DFT results

Within DFT (r2SCAN), CaCuN (No. 131) is found to have a bulk modulus K of 103 GPa. Within DFT (r2SCAN), CrFe2 (No. 164) is found to have a bulk modulus K of 191 GPa. Within r2SCAN+rVV10, Li2Ba2AgAsTe2 (No. 156) is found to have a bulk modulus K of 37 GPa. Within DFT (r2SCAN), RuO2 (I41/amd) is found to have a bulk modulus K of 197 GPa. Experiment gives RuO2 (P42/mnm) a bulk modulus of 270 GPa (single crystal, high-pressure single-crystal X-ray diffraction). Cu2MoO4 (No. 141) was studied in r2SCAN+U, where its bulk modulus K equals 27 GPa. Within r2SCAN+rVV10, Zn2Ga2S5 (No. 5) is found to have a bulk modulus K of 53 GPa. ordered Cd0.125Zn0.875P2 (No. 5) was studied in DFT (r2SCAN), where its bulk modulus K equals 75 GPa. Within r2SCAN+U, CrTaO4 (I41md) is found to have a bulk modulus K of 233 GPa. In the lab, CrTaO4 (alloy, P42/mnm) shows a bulk modulus of 181 GPa. Within DFT (r2SCAN), CsOs8Si6As2 (P4/mmm) is found to have a bulk modulus K of 107 GPa. Ta3Nb4B4C4 (No. 71) was studied in DFT (r2SCAN), where its bulk modulus K equals 305 GPa. SmYGe2 (No. 11) was studied in DFT (r2SCAN), where its bulk modulus K equals 83 GPa. Within DFT (r2SCAN), IrPd12Pt12Cu7 (Pm-3m) is found to have a bulk modulus K of 214 GPa. Within DFT (r2SCAN), KNa11BiNb3O16 (No. 1) is found to have a bulk modulus K of 65 GPa. Within DFT (r2SCAN), WMn4Ni8Cd8 (P4/m) is found to have a bulk modulus K of 52 GPa. Within r2SCAN+U+rVV10, NaCuO2 (No. 63) is found to have a bulk modulus K of 61 GPa. Within r2SCAN+rVV10, Sn3Te2Se (No. 164) is found to have a bulk modulus K of 50 GPa. Within r2SCAN+U, KAg23Ni7InF48 (No. 2) is found to have a bulk modulus K of 68 GPa. Cr2MnC2 (Pnma) was studied in DFT (r2SCAN), where its bulk modulus K equals 223 GPa. NiAlSi (No. 156) was studied in DFT (r2SCAN), where its bulk modulus K equals 150 GPa. Within DFT (r2SCAN), NbMoC (No. 156) is found to have a bulk modulus K of 254 GPa. Mg13Cd4Al12 (I-43m) was studied in DFT (PBEsol), where its bulk modulus K equals 54 GPa. BaRh8Ga6Bi2 (No. 71) was studied in DFT (r2SCAN), where its bulk modulus K equals 87 GPa. Within DFT (r2SCAN), RhV7S14 (P-3) is found to have a bulk modulus K of 60 GPa. Within DFT (r2SCAN), ZrCuGe (No. 139) is found to have a bulk modulus K of 141 GPa. TiNiCuSn (No. 216) was studied in DFT (r2SCAN), where its bulk modulus K equals 155 GPa. KZr6Se8 (P-3) was studied in DFT (r2SCAN), where its bulk modulus K equals 66 GPa. Li12Al13O26 (No. 148) was studied in DFT (r2SCAN), where its bulk modulus K equals 148 GPa. Nb8O9N7 (No. 25) was studied in DFT (r2SCAN), where its bulk modulus K equals 192 GPa. zircon-type HfSiO4 was studied in DFT (r2SCAN), where its bulk modulus K equals 237 GPa. Within DFT (r2SCAN), Sr2LaTaO6 (P21/c) is found to have a bulk modulus K of 134 GPa. Ho14Si3As13 (P-3m1) was studied in DFT (r2SCAN), where its bulk modulus K equals 84 GPa. Within DFT (PBEsol), Ca2La3Ge3 (No. 193) is found to have a bulk modulus K of 50 GPa.